DFT results

lead zirconate titanate 50/50 (P4mm) by revPBE (remark: doubtful: it relaxed to a cell whose proportions differ from the given one's by over 8%) => computed Eg 1.95 eV
Ti2ZrHfSi4 (Pmmm) by GGA-PBEsol => formation energy from the elements -0.57 eV/atom
cobalt monosulfide (P4/nmm), on the lattice of FeS by r2SCAN+rVV10 => magnetic moment per atom 0.25 μ_B/atom
eta-Sn4Au (Ccce), -0.75% biaxial strain in the (010) plane by SCAN => mean atomic volume 25.1 Å3/atom [measured: unstrained Sn4Au (Aea2): volume = 24.84 Å³/atom (diffraction)]
Sc2Ge2Te5 (P-3m1), +0.8% biaxial strain in the (10-10) plane by LDA => E(ε) − E(0) 0.875 meV per atom, mean in-plane stress (negative in compression) 0.632 GPa
PbB2GeO6 (R-3) by GGA-PBEsol (remark: doubtful) => hole eff. mass (directional harmonic avg.) 1.685 mₑ
NiPtSTe (R3m) by rev-vdW-DF2 => near-Fermi-level density of states (DOS, window half-width ≈ 0.2 eV) 0.684 states/eV per atom, mean Fermi speed 4.586 10⁵ m/s
Ti3Ni3Al2 (Pm) by PET-OMat-S (machine-learned potential) (remark: without LO-TO splitting) => ω_max(Γ) 391 1/cm
ferrous bromide, nanosheet, on the lattice of FeCl2 by GGA-PBE => computed Eg 0.00 eV
HgGa2Te4 (I-4) by PET-OMat-S (machine-learned potential) => second-order elastic constant C44 21.38 GPa, νH 0.250, polycrystalline longitudinal sound velocity 2.778 km s⁻¹, transverse elastic wave velocity in the polycrystal 1.603 km s⁻¹, Debye temperature (elastic) 163.8 K
NiPdCoMn (Pmmm) by PET-OMat-S (machine-learned potential) => mean atomic volume 12.5 Å3/atom
CoFeB2 (P21/m) by GGA-PBE => formation energy from the elements -0.37 eV/atom
IrRu2Ni (P-6m2) by PET-OMat-S (machine-learned potential) => second-order elastic constant C44 101.8 GPa, νH 0.299, polycrystalline longitudinal sound velocity 5.634 km s⁻¹, transverse elastic wave velocity in the polycrystal 3.015 km s⁻¹, Debye temperature (elastic) 422.3 K
germanium oxide (P43212) by GGA-PBE (remark: without LO-TO splitting) => ω_max(Γ) 889 1/cm [measured: GeO2 (rutile, P42/mnm): highest zone-centre phonon = 870 cm⁻¹ (B2g Raman)]
Zr3HfO8 (Pm), +1.2% biaxial strain in the (001) plane by GGA-PBE (remark: doubtful) => effective mass of electrons 1.71 mₑ
caesium silver antimony bromide (P4/mmm), at 6 GPa by GGA-PBE => mean atomic volume 31.0 Å3/atom
MnSiO3 (R-3) by GGA-PBEsol => mean atomic volume 9.4 Å3/atom [measured: MnSiO3 (P-1): volume = 11.50 Å³/atom (diffraction)]
ZnAgMn2 (P4/mmm) by GGA-PBEsol => formation energy from the elements 0.21 eV/atom
anhydrous lithium hydroxide (P4/nmm), -1.5% uniaxial strain along [100] by PBE+D3(BJ) => static dielectric constant 7.2
body-centered cubic niobium metal, at 12 GPa by GGA-PBEsol => computed Eg 0.00 eV [measured: Nb (Im-3m) at ambient pressure: band gap = 0 eV (a metal, no gap)]
HfSeTe, nanosheet by HSE03 => electron affinity χ 4.67 eV
NiAs-type CrTe (P63/mmc), +2% biaxial strain in the (0001) plane by GGA-PBEsol (remark: not the ground state) => magnetic moment per atom 0.00 μ_B/atom [measured: unstrained CrTe (P63/mmc): saturation moment per atom = 1.25 μB (0 K)]
NbTaC2 (P-6), +1.2% biaxial strain in the (0001) plane by GGA-PBEsol => near-Fermi-level density of states (DOS, window half-width ≈ 0.4 eV) 0.549 states/eV per atom, E(ε) − E(0) 3.945 meV per atom, mean in-plane stress (negative in compression) 3.926 GPa
cubic perovskite YAlO3 (Pm-3m) by r²SCAN => computed Eg 3.45 eV
Ga2Tl2SeTe3 (Fmm2), +1% biaxial strain in the (100) plane by GGA-PBEsol => mean atomic volume 28.8 Å3/atom
PtZrS2Se2, nanosheet, +4.5% uniaxial strain along a shortest lattice vector, other dimensions held by MS2 => hole eff. mass (directional harmonic avg.) 0.572 mₑ, E(ε) − E(0) 17.92 meV per atom, uniaxial stress as force per unit width (positive for tension) 3.522 N/m
MoNbN2 (P-3m1), at 10 GPa by r²SCAN => near-Fermi-level density of states (DOS, window half-width ≈ 0.2 eV) 0.357 states/eV per atom
AlInSc2N4 (I-4m2), +0.8% biaxial strain in the (100) plane by GGA-PBEsol => mean atomic volume 11.1 Å3/atom
zinc blende gallium(III) antimonide by PBE0 => computed minimum vertical band gap 1.380 eV [measured: band gap = 0.72 eV (sphalerite, at Γ)]
NbTiBa2O6 (P4/mmm), at 7.5 GPa by GGA-PBEsol => mean atomic volume 12.6 Å3/atom
Mg2GeSiN4 (Pc), +0.8% uniaxial strain along [100] by PET-MAD-S 1.6+D3(BJ) (machine-learned potential) => mean atomic volume 11.1 Å3/atom
Ba2SbNbTe6 (P-3m1), at 3 GPa by GGA-PBEsol => ΔV/V -7.894 %